According to DFT-PBEsol, Nb4CN3 (space group P-3m1) (+1% uniaxial strain along [0001]) has a volume of 10.8 Å³/atom.
According to MACE-MPA-0 (machine-learned potential), Al2AsSb (space group Cm) (Cm order with 50% unlike pairs) has an energy of formation of -0.29 eV/atom.
At the LAK level, Cr (space group Im-3m) shows an elastic constant C44 of 105.2 GPa, a Drude plasma energy (mean over directions) of 6.559 eV, a resistivity times mean free path, ρλ (mean over directions) of 6.950 10⁻¹⁶ Ω m², a Poisson's ratio (Hill average) of 0.283, a longitudinal speed of sound in a polycrystal of 7.720 km/s and a transverse speed of sound in a polycrystal of 4.247 km/s. In the lab, it shows a C44 of 103 GPa (bcc, single crystal, 77 K, adiabatic), a Poisson's ratio of 0.21 (polycrystal, 295 K), a longitudinal speed of sound of 6.65 km/s (polycrystal, 293 K) and a transverse speed of sound of 4005 m/s (293 K).
According to DFT-PBEsol, Ca2MgNiO6 (space group P4/mmm) has a net moment of 0.25 μB/atom.
According to MACE-MPA-0 (machine-learned potential), VCo2AlO6 (space group R3) has a volume of 9.7 Å³/atom.
At the DFT (r2SCAN) level, NbZr3O8 (space group I4/mmm) shows an energy of formation of -3.38 eV/atom.
According to DFT-PBE, ZnGeSb2 (space group I-42d) (on the lattice of ZnSnSb2) has a mean distance to the nearest neighbour of 2.766 Å and a mean distance from the Ge site to its 4 nearest neighbours of 2.779 Å.
At the DFT-PBEsol level, BaCd2Sb2 (space group P-3m1) shows a volume of 31.6 Å³/atom.
At the DFT-PBE level, Cd2HfSnO6 (space group P4/mmm) (remark: doubtful) shows a density of states within about 0.2 eV of the Fermi level of 0.059 states/eV per atom.
At the MACE-MPA-0 (machine-learned potential) level, Co2RuSi (space group Fm-3m) (on the lattice of Co2FeSi) shows an elastic constant C11 of 247.6 GPa, an elastic constant C12 of 391.5 GPa and an elastic constant C44 of 49.75 GPa.
At the DFT-PBEsol level, wurtzite InAs shows a lowest optical phonon at the zone centre (negative if imaginary) of 37.88 cm⁻¹.
According to DFT-PBE, Fe2Pt3PdNi2 (space group Pmm2) has a net moment of 1.16 μB/atom.